crystal	symmetry	theory	result	observed
Tl2As2TiS6	P-3	PBE	volumetric mass density 4.736 g/cm3; mean nearest-neighbour (NN) spacing 2.472 Å; lattice parameter along the a axis 6.604 Å; unit cell dimension c 7.417 Å; mean distance between the titanium site and the 6 closest atoms 2.455 Å	-
trigonal In2GaAl3P6	P3m1	PBE	volumetric mass density 3.462 g/cm3; mean nearest-neighbour (NN) spacing 2.414 Å; lattice parameter along the a axis 3.987 Å; unit cell dimension c 19.73 Å; mean distance between the phosphorus site and the 4 closest atoms 2.451 Å	-
wurtzite InP	P63mc	PBE	volumetric mass density 4.578 g/cm3; mean nearest-neighbour (NN) spacing 2.578 Å; lattice parameter along the a axis 4.206 Å; unit cell dimension c 6.901 Å; minimum nearest-neighbour distance for In 2.578 Å	InP (P63mc): a = 4.142, c = 6.801 Å (nanostructure, X-ray diffraction); InP (cubic -43m, F-43m): density 4787 kg/m³
TiZrC2	P4/mmm	PBEsol	volumetric mass density 5.940 g/cm3; mean nearest-neighbour (NN) spacing 2.244 Å; lattice parameter along the a axis 3.187 Å; unit cell dimension c 4.488 Å; mean distance between the titanium site and the 6 closest atoms 2.251 Å	-